Calculated properties

Q: What does r2SCAN+rVV10 give for BiMoO4 (No. 2)?
A: The theoretical density is 7.37 g/cm3, the energy relative to competing phases is 100 meV atom⁻¹ and the cohesive energy of the solid is 5.12 eV atom⁻¹.

Q: What does r2SCAN meta-GGA give for AuFeNi2 (No. 129)?
A: The computed Eg is 0.00 eV.

Q: What does r2SCAN meta-GGA give for a (1 0 2)-oriented Ga3Mn2 surface (No. 123)?
A: The electron work function is 4.44 eV.

Task: estimate the r2SCAN+rVV10 result for LaCr2As3 (P63/mmc).
Answer: maximum local moment m_max 3.00 μ_B, magnetization 0.00 T, modulus of the electron spin polarization P(EF) 0.00 % and energy advantage of parallel spin alignment over the best alternative arrangement -116.8 meV per magnetic atom

Q: What does r2SCAN meta-GGA give for Ba3CS (P-1) (remark: the magnetic order is undecided)?
A: The maximum local moment m_max is 0.19 μ_B, the magnetization is 0.00 T and the energy advantage of parallel spin alignment over the best alternative arrangement is -1 meV per magnetic atom.

Q: What does rev-vdW-DF2 give for Mo2S3 (No. 42)?
A: The theoretical density is 4.90 g/cm3, the energy relative to competing phases is 570 meV atom⁻¹ and the density of states at the Fermi energy is 0.65 per eV per atom.
Experiment gives Mo2S3 (monoclinic, P21/m) a density of 5.91 g/cm³.

Q: What does PBEsol+DMFT at 600 K give for BaCu4O8SrY (No. 38)?
A: The magnetic-ion character at the poorer band edge in DMFT, set to 0 if gapless or if a wide band determines the gap is 0.00 %.

Q: What does r2SCAN+rVV10 give for FMg2SbSe3 (No. 164)?
A: The ΔEf is -1.31 eV atom⁻¹.

Task: estimate the the learned potential PET-MAD, at its own relaxed structure and not DFT's result for AuAl (P63/mmc).
Answer: volume V after geometry optimisation with a machine-learned force field 18.45 Å3/atom, formation energy from a machine learning potential at its own optimized geometries -0.308 eV atom⁻¹ and formation energy with respect to competing phases, with relaxations and energies from the same ML interatomic potential 93 meV atom⁻¹
In the lab, AuAl (β) shows a formation enthalpy of -0.401 eV/atom.

Q: What does r2SCAN meta-GGA give for B21C2 (No. 12)?
A: The theoretical density is 2.48 g/cm3, the energy relative to competing phases is -3 meV atom⁻¹ and the cohesive energy of the solid is 6.38 eV atom⁻¹.

Q: What does HSE06 hybrid DFT give for CaLu2N8O24 (No. 82)?
A: The volume is 19.6 Å3/atom.

Q: What does r2SCAN+rVV10 give for Bi2Ge2S5 (Pc)?
A: The computed minimum vertical gap between the valence and conduction bands is 1.73 eV.

Task: estimate the r2SCAN+rVV10 result for Bi3Pd5Sc2 (No. 156).
Answer: volume 20.6 Å3/atom

Task: estimate the r2SCAN meta-GGA result for Al2S5SrZn (No. 33).
Answer: computed Eg 3.73 eV

Q: What does r2SCAN+rVV10 give for Na3SbSe3Te (No. 160)?
A: The magnetic moment per atom is 0.00 μ_B/atom.

Task: estimate the r2SCAN+U+rVV10 result for monoclinic wolframite-type CuO4W.
Answer: volume 10.8 Å3/atom
Experiment gives CuO4W (P-1) a volume of 11.10 Å³/atom (diffraction).

Q: What does r2SCAN meta-GGA give for ScIr2 (P63/mmc)?
A: The theoretical density is 14.33 g/cm3, the energy relative to competing phases is 29 meV atom⁻¹, the cohesive energy of the solid is 6.91 eV atom⁻¹ and the density of states at the Fermi energy is 0.47 per eV per atom.

Task: estimate the r2SCAN+rVV10 result for Nb2Te3 (No. 12) (no spin).
Answer: ΔEf -0.45 eV atom⁻¹

Q: What does r2SCAN+rVV10 give for Mn5S8 (No. 216)?
A: The magnetic moment per atom is 0.69 μ_B/atom.

Q: What does r2SCAN meta-GGA give for N3Si2Y (No. 62)?
A: The theoretical density is 4.07 g/cm3, the energy relative to competing phases is 68 meV atom⁻¹ and the cohesive energy of the solid is 6.02 eV atom⁻¹.

Task: estimate the r2SCAN+rVV10 result for CuMoS2 (No. 147).
Answer: computed Eg 0.00 eV

Task: estimate the r2SCAN meta-GGA result for Ge3Nb (No. 63).
Answer: volume 17.3 Å3/atom

Task: estimate the r2SCAN meta-GGA result for Be2V (No. 227).
Answer: volume 9.6 Å3/atom

Q: What does PBEsol+DMFT at 600 K with U = 5.9 eV and a fixed double counting give for Cr2Ge5Ti4 (No. 72) (u: 5.9, double counting: fixed, bands: pbesol, kelvin: 600)?
A: The magnetic-ion character at the poorer band edge in DMFT, set to 0 if gapless or if a wide band determines the gap is 0.00 %.

Q: What does HSE06 hybrid DFT give for R8 Ge?
A: The computed Eg is 0.00 eV.

Task: estimate the r2SCAN meta-GGA result for Al3C2N (P63mc).
Answer: magnetic moment per atom 0.00 μ_B/atom

Task: estimate the r2SCAN meta-GGA result for a (1 0 1)-oriented AcAgOSe surface (No. 129).
Answer: surface formation energy 0.79 J m-2

Q: What does r2SCAN+rVV10 give for MnTe2Ti (No. 12)?
A: The maximum local moment m_max is 4.22 μ_B, the magnetization is 0.23 T, the modulus of the electron spin polarization P(EF) is 12 % and the energy advantage of parallel spin alignment over the best alternative arrangement is -24 meV per magnetic atom.

Task: estimate the r2SCAN meta-GGA result for BW4 (No. 47).
Answer: volume 14.2 Å3/atom

Task: estimate the r2SCAN+rVV10 result for a (1 1 0)-oriented Cr2Mn3 surface (No. 139).
Answer: surface formation energy 1.99 J m-2

Task: estimate the r2SCAN meta-GGA result for B2Ru3Ti (No. 8).
Answer: maximum local moment m_max 1.26 μ_B, magnetization 0.06 T, modulus of the electron spin polarization P(EF) 17 % and energy advantage of parallel spin alignment over the best alternative arrangement 4 meV per magnetic atom

Task: estimate the HSE06 hybrid DFT result for Hf2NbO6 (No. 14).
Answer: ΔEf -3.28 eV atom⁻¹